formula & space group & system & theory & remark & result & observed \\
\hline
Ti$_2$Ge & P-62m, No. 189 & spin-orbit: if heavy & phonons alone in r2SCAN, at 300 K & - & ρ$_{ph}$(300 K) 35.95 μΩ·cm; electron mean free path at 300 K 6.8 nm & - \\
CuZn2 & Cmcm & spin-orbit: if heavy & phonons alone in r2SCAN, at 300 K & - & ρ$_{ph}$(300 K) 4.02 μΩ·cm; electronic mean free path ℓ at T = 300 K from r²SCAN, with any spin–orbit coupling correction included 20.2 nm & - \\
Fe$_2$PdPt & P4/mmm, No. 123 & - & phonons alone in PBEsol, with the spins held in order, at 300 K & - & ρ$_{ph}$(300 K) 3.33 μΩ·cm; electron MFP for e-ph scattering ℓ$_e$-ph(300 K) 46.8 nm & - \\
Hf4BeB7 & P-6m2 & spin-orbit: if heavy & the Boltzmann equation for a metal (on r2SCAN's electron-phonon coupling, with PBEsol's spin-orbit correction) & - & ρ$_{ph}$(300 K) 6.88 μΩ·cm; minimum over directions of the phonon-limited resistivity ρ at 300 K (r2SCAN, with SOC correction if any) 6.64 μΩ·cm; ρ$_{max}$/ρ$_{min}$ over directions (r2SCAN, SOC-corrected where applicable) 1.12; electronic mean free path ℓ at T = 300 K from r²SCAN, with any spin–orbit coupling correction included 24.3 nm; electron transport relaxation time τ$_{tr}$ at 300 K (Drude model, r2SCAN, incl. any SOC correction) 27.5 fs; 300 K resistivity of 8-nm-wide square nanowires from r2SCAN, corrected for spin-orbit interaction where applicable 24.4 μΩ·cm & - \\
VMnFe$_6$ & P4/mmm, No. 123 & - & phonons alone in PBEsol, with the spins held in order, at 300 K & relaxed again to a volume 10% smaller than its try's & ρ$_{ph}$(300 K) 15.17 μΩ·cm; electron MFP for e-ph scattering ℓ$_e$-ph(300 K) 6.4 nm & - \\
MgCoB$_4$ & Cmmm, No. 65 & spin-orbit: if heavy & phonons alone in r2SCAN, at 300 K & - & ρ$_{ph}$(300 K) 20.90 μΩ·cm; electronic mean free path ℓ at T = 300 K from r²SCAN, with any spin–orbit coupling correction included 18.6 nm & - \\
Mn5Co6Ge & Immm & - & phonons alone in PBEsol, with the spins held in order, at 300 K & - & ρ$_{ph}$(300 K) 31.13 μΩ·cm & - \\
NbTcGa2Al8 & P312 & spin-orbit: if heavy & phonons alone in r2SCAN, at 300 K & - & ρ$_{ph}$(300 K) 18.90 μΩ·cm; electronic mean free path ℓ at T = 300 K from r²SCAN, with any spin–orbit coupling correction included 16.0 nm & - \\
Ta$_5$Ru$_3$ & Im-3m, No. 229 & spin-orbit: if heavy & the Boltzmann equation for a metal (on r2SCAN's electron-phonon coupling, with PBEsol's spin-orbit correction) & - & ρ$_{ph}$(300 K) 40.33 μΩ·cm; minimum over directions of the phonon-limited resistivity ρ at 300 K (r2SCAN, with SOC correction if any) 40.33 μΩ·cm; ρ$_{max}$/ρ$_{min}$ over directions (r2SCAN, SOC-corrected where applicable) 1.00; electron mean free path at 300 K 6.2 nm; electron transport relaxation time τ$_{tr}$ at 300 K (Drude model, r2SCAN, incl. any SOC correction) 8.8 fs; 300 K resistivity of 8-nm-wide square nanowires from r2SCAN, corrected for spin-orbit interaction where applicable 70.6 μΩ·cm & - \\
tantalum phosphide & P-6m2, No. 187 & spin-orbit: if heavy & the Boltzmann equation for a metal (on r2SCAN's electron-phonon coupling, with PBEsol's spin-orbit correction) & - & ρ$_{ph}$(300 K) 29.28 μΩ·cm; minimum over directions of the phonon-limited resistivity ρ at 300 K (r2SCAN, with SOC correction if any) 17.91 μΩ·cm; ρ$_{max}$/ρ$_{min}$ over directions (r2SCAN, SOC-corrected where applicable) 2.40; electronic mean free path ℓ at T = 300 K from r²SCAN, with any spin–orbit coupling correction included 24.7 nm; electron transport relaxation time τ$_{tr}$ at 300 K (Drude model, r2SCAN, incl. any SOC correction) 57.1 fs & TaP (I41md): resistivity = 77.98 μΩ cm (single crystal, in the basal plane, 300 K, dc transport in a PPMS) \\
Lu$_3$SnSe$_2$ & Immm, No. 71 & spin-orbit: if heavy & the Boltzmann equation for a metal (on r2SCAN's electron-phonon coupling, with PBEsol's spin-orbit correction) & - & ρ$_{ph}$(300 K) 25.02 μΩ·cm; minimum over directions of the phonon-limited resistivity ρ at 300 K (r2SCAN, with SOC correction if any) 22.86 μΩ·cm; ρ$_{max}$/ρ$_{min}$ over directions (r2SCAN, SOC-corrected where applicable) 1.16; electronic mean free path ℓ at T = 300 K from r²SCAN, with any spin–orbit coupling correction included 9.4 nm; electron transport relaxation time τ$_{tr}$ at 300 K (Drude model, r2SCAN, incl. any SOC correction) 12.1 fs; 300 K resistivity of 8-nm-wide square nanowires from r2SCAN, corrected for spin-orbit interaction where applicable 37.3 μΩ·cm & - \\
Zr$_7$N$_8$ & Fm-3m, No. 225 & spin-orbit: if heavy & phonons alone in r2SCAN, at 300 K & - & ρ$_{ph}$(300 K) 19.62 μΩ·cm; electronic mean free path ℓ at T = 300 K from r²SCAN, with any spin–orbit coupling correction included 6.9 nm & - \\
MnFeNi6 & P4/mmm & - & phonons alone in PBEsol, with the spins held in order, at 300 K & - & ρ$_{ph}$(300 K) 2.90 μΩ·cm; electron MFP for e-ph scattering ℓ$_e$-ph(300 K) 49.9 nm & - \\
Heusler LiNi$_2$Sn & - & spin-orbit: if heavy & the Boltzmann equation for a metal (on r2SCAN's electron-phonon coupling, with PBEsol's spin-orbit correction) & - & ρ$_{ph}$(300 K) 9.57 μΩ·cm; minimum over directions of the phonon-limited resistivity ρ at 300 K (r2SCAN, with SOC correction if any) 9.57 μΩ·cm; ρ$_{max}$/ρ$_{min}$ over directions (r2SCAN, SOC-corrected where applicable) 1.00; electronic mean free path ℓ at T = 300 K from r²SCAN, with any spin–orbit coupling correction included 10.7 nm; electron transport relaxation time τ$_{tr}$ at 300 K (Drude model, r2SCAN, incl. any SOC correction) 12.4 fs; 300 K resistivity of 8-nm-wide square nanowires from r2SCAN, corrected for spin-orbit interaction where applicable 21.4 μΩ·cm & - \\
Y$_2$Fe$_3$Co & R-3m, No. 166 & - & phonons alone in PBEsol, with the spins held in order, at 300 K & - & ρ$_{ph}$(300 K) 20.93 μΩ·cm; electron MFP for e-ph scattering ℓ$_e$-ph(300 K) 7.1 nm & - \\
HfTa$_4$WGa$_4$ & P4/m, No. 83 & spin-orbit: if heavy & the Boltzmann equation for a metal (on r2SCAN's electron-phonon coupling, with PBEsol's spin-orbit correction) & - & ρ$_{ph}$(300 K) 22.95 μΩ·cm; minimum over directions of the phonon-limited resistivity ρ at 300 K (r2SCAN, with SOC correction if any) 13.70 μΩ·cm; ρ$_{max}$/ρ$_{min}$ over directions (r2SCAN, SOC-corrected where applicable) 2.53; electronic mean free path ℓ at T = 300 K from r²SCAN, with any spin–orbit coupling correction included 10.2 nm; electron transport relaxation time τ$_{tr}$ at 300 K (Drude model, r2SCAN, incl. any SOC correction) 18.4 fs; 300 K resistivity of 8-nm-wide square nanowires from r2SCAN, corrected for spin-orbit interaction where applicable 28.2 μΩ·cm & - \\
Th$_2$Bi$_3$Te & P4mm, No. 99 & spin-orbit: if heavy & the Boltzmann equation for a metal (on r2SCAN's electron-phonon coupling, with PBEsol's spin-orbit correction) & - & ρ$_{ph}$(300 K) 22.37 μΩ·cm; minimum over directions of the phonon-limited resistivity ρ at 300 K (r2SCAN, with SOC correction if any) 15.02 μΩ·cm; ρ$_{max}$/ρ$_{min}$ over directions (r2SCAN, SOC-corrected where applicable) 71.20; electronic mean free path ℓ at T = 300 K from r²SCAN, with any spin–orbit coupling correction included 11.7 nm; electron transport relaxation time τ$_{tr}$ at 300 K (Drude model, r2SCAN, incl. any SOC correction) 13.5 fs; 300 K resistivity of 8-nm-wide square nanowires from r2SCAN, corrected for spin-orbit interaction where applicable 39.2 μΩ·cm & - \\
Hf2AlN MAX phase & P63/mmc & spin-orbit: if heavy & the Boltzmann equation for a metal (on r2SCAN's electron-phonon coupling, with PBEsol's spin-orbit correction) & - & ρ$_{ph}$(300 K) 20.13 μΩ·cm; minimum over directions of the phonon-limited resistivity ρ at 300 K (r2SCAN, with SOC correction if any) 17.81 μΩ·cm; ρ$_{max}$/ρ$_{min}$ over directions (r2SCAN, SOC-corrected where applicable) 1.53; electronic mean free path ℓ at T = 300 K from r²SCAN, with any spin–orbit coupling correction included 8.3 nm; electron transport relaxation time τ$_{tr}$ at 300 K (Drude model, r2SCAN, incl. any SOC correction) 13.4 fs; 300 K resistivity of 8-nm-wide square nanowires from r2SCAN, corrected for spin-orbit interaction where applicable 32.0 μΩ·cm & - \\
L12 PdCu$_3$ & Pm-3m, No. 221 & spin-orbit: if heavy & phonons alone in r2SCAN, at 300 K & - & ρ$_{ph}$(300 K) 2.75 μΩ·cm; electronic mean free path ℓ at T = 300 K from r²SCAN, with any spin–orbit coupling correction included 32.5 nm & - \\
TiNiSi-type MnCoGe & - & - & phonons alone in PBEsol, with the spins held in order, at 300 K & - & ρ$_{ph}$(300 K) 33.84 μΩ·cm; electron MFP for e-ph scattering ℓ$_e$-ph(300 K) 10.0 nm & - \\
HfTaSb & Pnma & spin-orbit: if heavy & the Boltzmann equation for a metal (on r2SCAN's electron-phonon coupling, with PBEsol's spin-orbit correction) & - & ρ$_{ph}$(300 K) 71.91 μΩ·cm; minimum over directions of the phonon-limited resistivity ρ at 300 K (r2SCAN, with SOC correction if any) 57.75 μΩ·cm; ρ$_{max}$/ρ$_{min}$ over directions (r2SCAN, SOC-corrected where applicable) 1.68; electron mean free path at 300 K 4.6 nm; electron transport relaxation time τ$_{tr}$ at 300 K (Drude model, r2SCAN, incl. any SOC correction) 11.0 fs; 300 K resistivity of 8-nm-wide square nanowires from r2SCAN, corrected for spin-orbit interaction where applicable 85.4 μΩ·cm & - \\
Mg$_2$ZrAlB$_8$ & P6/mmm, No. 191 & spin-orbit: if heavy & phonons alone in r2SCAN, at 300 K & - & ρ$_{ph}$(300 K) 7.61 μΩ·cm; electronic mean free path ℓ at T = 300 K from r²SCAN, with any spin–orbit coupling correction included 27.8 nm & - \\
MnAlSi & P4/nmm, No. 129 & - & phonons alone in PBEsol, with the spins held in order, at 300 K & - & ρ$_{ph}$(300 K) 35.09 μΩ·cm; electron MFP for e-ph scattering ℓ$_e$-ph(300 K) 9.1 nm & - \\
Sc$_3$Hf$_2$TaB$_{12}$ & P6/mmm, No. 191 & spin-orbit: if heavy & the Boltzmann equation for a metal (on r2SCAN's electron-phonon coupling, with PBEsol's spin-orbit correction) & - & ρ$_{ph}$(300 K) 9.17 μΩ·cm; minimum over directions of the phonon-limited resistivity ρ at 300 K (r2SCAN, with SOC correction if any) 8.55 μΩ·cm; ρ$_{max}$/ρ$_{min}$ over directions (r2SCAN, SOC-corrected where applicable) 1.26; electronic mean free path ℓ at T = 300 K from r²SCAN, with any spin–orbit coupling correction included 19.6 nm; electron transport relaxation time τ$_{tr}$ at 300 K (Drude model, r2SCAN, incl. any SOC correction) 26.1 fs; 300 K resistivity of 8-nm-wide square nanowires from r2SCAN, corrected for spin-orbit interaction where applicable 23.8 μΩ·cm & - \\
Fe$_2$Ga & P-3m1, No. 164 & - & phonons alone in PBEsol, with the spins held in order, at 300 K & - & ρ$_{ph}$(300 K) 6.80 μΩ·cm; electron MFP for e-ph scattering ℓ$_e$-ph(300 K) 19.4 nm & - \\
NbVTc$_2$ & Fm-3m, No. 225 & spin-orbit: if heavy & phonons alone in r2SCAN, at 300 K & - & ρ$_{ph}$(300 K) 9.81 μΩ·cm; electronic mean free path ℓ at T = 300 K from r²SCAN, with any spin–orbit coupling correction included 21.4 nm & - \\
aluminum diboride & P6/mmm, No. 191 & spin-orbit: if heavy & phonons alone in r2SCAN, at 300 K & - & ρ$_{ph}$(300 K) 3.96 μΩ·cm; electronic mean free path ℓ at T = 300 K from r²SCAN, with any spin–orbit coupling correction included 27.3 nm & - \\
HfTaZnGa$_4$Si & Pmm2, No. 25 & spin-orbit: if heavy & the Boltzmann equation for a metal (on r2SCAN's electron-phonon coupling, with PBEsol's spin-orbit correction) & - & ρ$_{ph}$(300 K) 15.71 μΩ·cm; minimum over directions of the phonon-limited resistivity ρ at 300 K (r2SCAN, with SOC correction if any) 10.53 μΩ·cm; ρ$_{max}$/ρ$_{min}$ over directions (r2SCAN, SOC-corrected where applicable) 3.89; electronic mean free path ℓ at T = 300 K from r²SCAN, with any spin–orbit coupling correction included 21.1 nm; electron transport relaxation time τ$_{tr}$ at 300 K (Drude model, r2SCAN, incl. any SOC correction) 28.3 fs; 300 K resistivity of 8-nm-wide square nanowires from r2SCAN, corrected for spin-orbit interaction where applicable 36.4 μΩ·cm & - \\
ScHf3B8 & P6/mmm & spin-orbit: if heavy & the Boltzmann equation for a metal (on r2SCAN's electron-phonon coupling, with PBEsol's spin-orbit correction) & - & ρ$_{ph}$(300 K) 6.71 μΩ·cm; minimum over directions of the phonon-limited resistivity ρ at 300 K (r2SCAN, with SOC correction if any) 6.65 μΩ·cm; ρ$_{max}$/ρ$_{min}$ over directions (r2SCAN, SOC-corrected where applicable) 1.03; electronic mean free path ℓ at T = 300 K from r²SCAN, with any spin–orbit coupling correction included 28.2 nm; electron transport relaxation time τ$_{tr}$ at 300 K (Drude model, r2SCAN, incl. any SOC correction) 32.4 fs; 300 K resistivity of 8-nm-wide square nanowires from r2SCAN, corrected for spin-orbit interaction where applicable 24.4 μΩ·cm & - \\
Ru$_2$InP & Pmmn, No. 59 & spin-orbit: if heavy & phonons alone in r2SCAN, at 300 K & - & ρ$_{ph}$(300 K) 22.68 μΩ·cm; electronic mean free path ℓ at T = 300 K from r²SCAN, with any spin–orbit coupling correction included 9.8 nm & - \\
MgTi$_2$N$_3$ & Immm, No. 71 & spin-orbit: if heavy & phonons alone in r2SCAN, at 300 K & - & ρ$_{ph}$(300 K) 26.29 μΩ·cm; electronic mean free path ℓ at T = 300 K from r²SCAN, with any spin–orbit coupling correction included 5.5 nm & - \\
ScMg$_2$AlB$_8$ & P6/mmm, No. 191 & spin-orbit: if heavy & phonons alone in r2SCAN, at 300 K & - & ρ$_{ph}$(300 K) 8.75 μΩ·cm; electronic mean free path ℓ at T = 300 K from r²SCAN, with any spin–orbit coupling correction included 23.5 nm & - \\